| Crystal | Space group | Case | Theory | Remark | Result | experiment |
|---|---|---|---|---|---|---|
| ordered Zr0.5Ti0.5Te2 | P2/m | under biaxial strain of +2.4% in the (100) plane, other dimensions fixed | r²SCAN+D3(BJ) | - | density of states within about 0.2 eV of the Fermi level 0.320 states/eV per atom; energy relative to the unstrained cell 10.47 meV/atom; mean in-plane stress, positive in tension 2.279 GPa | - |
| NiInBi | P6_3mc | - | AM05 | - | density of states within about 0.2 eV of the Fermi level 0.563 states/eV per atom | - |
| Sc2Sn | P6_3/mmc | - | r²SCAN+rVV10 | - | density of states within about 0.2 eV of the Fermi level 1.407 states/eV per atom | - |
| Hf2PdPt3 | P4mm | fixed Hf2PdAu3 cell | AM05 | - | density of states within about 0.2 eV of the Fermi level 0.560 states/eV per atom | - |
| Sc3As2S | Immm | biaxial ε∥ = -1%, (100) plane | rSCAN | doubtful: the average over energy may be far from the value at the Fermi level itself, and can even change the other way | density of states within about 0.2 eV of the Fermi level 0.289 states/eV per atom | - |
| SrNi2In2 | I4/mmm | - | BLYP | - | density of states within about 0.2 eV of the Fermi level 0.766 states/eV per atom | - |
| Co2AuCu | P4/mmm | - | DFT (r2SCAN) | - | density of states within about 0.2 eV of the Fermi level 0.472 states/eV per atom; mean Fermi velocity 4.678 10⁵ m/s; spin polarisation near the Fermi level -42.84 %; largest spin moment on one atom 2.027 μB | - |
| CaAl3 | Fm-3m | - | DFT (r2SCAN) | doubtful | density of states within about 0.2 eV of the Fermi level 0.547 states/eV per atom; mean Fermi velocity 8.466 10⁵ m/s | - |
| PdAu2Sn4 | R-3m | +3% uniaxial deformation along [0001], cell otherwise fixed | optB88-vdW | - | density of states within about 0.2 eV of the Fermi level 0.454 states/eV per atom; energy relative to the unstrained cell 4.921 meV/atom; uniaxial stress, positive in tension 2.083 GPa | - |
| Sn3S3Se2Te | P3m1 | - | DFT-LDA | - | density of states within about 0.2 eV of the Fermi level 0.186 states/eV per atom | - |
| Cu | Fm-3m | - | MS-B86bl | - | density of states within about 0.2 eV of the Fermi level 0.296 states/eV per atom; mean Fermi velocity 10.98 10⁵ m/s | - |
| ordered Ba0.5Ca0.5 | Cmmm | - | r²SCAN+D3(BJ) | - | density of states within about 0.2 eV of the Fermi level 1.255 states/eV per atom; mean Fermi velocity 2.874 10⁵ m/s; Drude plasma energy (mean over directions) 2.607 eV | - |
| NiSi (nickel monosilicide) | C2/m | fixed PtSi cell | vdW-DF-cx | - | density of states within about 0.2 eV of the Fermi level 0.516 states/eV per atom; mean Fermi velocity 6.567 10⁵ m/s | - |
| BaAg3Si | R3m | - | BEEF-vdW | - | density of states within about 0.2 eV of the Fermi level 0.385 states/eV per atom | - |
| PdPtGeSi | Pmc2_1 | fixed CoPtGeSi cell | DFT-LDA | - | density of states within about 0.2 eV of the Fermi level 0.231 states/eV per atom | - |
| L12 Fe3Ge | - | biaxial ε∥ = -1.6%, (001) plane | LAK | - | density of states within about 0.2 eV of the Fermi level 0.337 states/eV per atom; mean Fermi velocity 6.105 10⁵ m/s; spin polarisation near the Fermi level 0.30 %; largest spin moment on one atom 2.795 μB | unstrained Fe3Ge (Pm-3m): ordered moment 2.2 μB (for Fe, by magnetisation measurements) |
| CdGa | P-6m2 | on the lattice of MgGa | hybrid DFT (HSE06) | - | density of states within about 0.2 eV of the Fermi level 0.352 states/eV per atom | - |
| Ti3MoRh2 | P4/mmm | fixed Ti3MoCu2 cell | WC | - | density of states within about 0.2 eV of the Fermi level 0.703 states/eV per atom | - |
| ZrVRu2 | P4/mmm | - | DFT-LDA | - | density of states within about 0.2 eV of the Fermi level 1.257 states/eV per atom; mean Fermi velocity 2.162 10⁵ m/s | - |
| TiRh2In | Fm-3m | fixed MgRh2In cell | DFT (r2SCAN) | - | density of states within about 0.2 eV of the Fermi level 0.862 states/eV per atom; mean Fermi velocity 2.700 10⁵ m/s | - |
| Mg3Cu2 | P-3m1 | - | HSEsol+SOC | - | density of states within about 0.2 eV of the Fermi level 0.418 states/eV per atom | - |
| GaO (gallium monoxide) | F-43m | - | GAM | - | density of states within about 0.2 eV of the Fermi level 0.333 states/eV per atom; mean Fermi velocity 6.332 10⁵ m/s; energy relative to the Immm structure 474.1 meV/atom | - |
| Ti3Mg5 | Pmmm | - | hybrid DFT (HSE06) | doubtful: it relaxed to a cell whose proportions differ from the given one's by over 8% | density of states within about 0.2 eV of the Fermi level 0.448 states/eV per atom; spin polarisation near the Fermi level -5.12 %; largest spin moment on one atom 1.274 μB | - |
| Pb2Ge3C | Imm2 | - | DFT (PBEsol) | - | density of states within about 0.2 eV of the Fermi level 0.363 states/eV per atom | - |
| Ca2ZnNi2 | Immm | biaxial ε∥ = +0.8%, (100) plane | hybrid DFT (HSE06) | - | density of states within about 0.2 eV of the Fermi level 0.378 states/eV per atom; energy relative to the unstrained cell 0.530 meV/atom; mean in-plane stress, positive in tension 0.603 GPa | - |
| V5Ag | Cmmm | - | SOGGA11 | - | density of states within about 0.2 eV of the Fermi level 1.141 states/eV per atom | - |
| Sc4AsSb2Bi | P2/m | -3.6% biaxial strain in the (001) plane | DFT-LDA | - | density of states within about 0.2 eV of the Fermi level 0.214 states/eV per atom | - |
| TaNb4Mo | Cmmm | uniaxially strained by -1% along [100] | vdW-DF3-opt2 | - | density of states within about 0.2 eV of the Fermi level 1.214 states/eV per atom | - |
| Hg4S2SeTe | Cm | on the lattice of Pb4S2SeTe | DFT (PBEsol) | - | density of states within about 0.2 eV of the Fermi level 0.135 states/eV per atom | - |
| γ′-TiCo3 | - | - | r²SCAN+SOC | doubtful | density of states within about 0.2 eV of the Fermi level 0.827 states/eV per atom; largest spin moment on one atom 1.276 μB; largest orbital moment on one atom, in size 0.059 μB | - |
| TaV5C3 | R3 | on the lattice of TaNb5C3 | rSCAN | - | density of states within about 0.2 eV of the Fermi level 0.784 states/eV per atom | - |
| SrEuPt2Ge6 | Amm2 | - | DFT (PBEsol) | - | density of states within about 0.2 eV of the Fermi level 0.493 states/eV per atom; spin polarisation near the Fermi level 34.35 %; shear modulus (Hill average) 37.35 GPa; Young's modulus (Hill average) 98.90 GPa; largest spin moment on one atom 6.767 μB; Poisson's ratio (Hill average) 0.324 | - |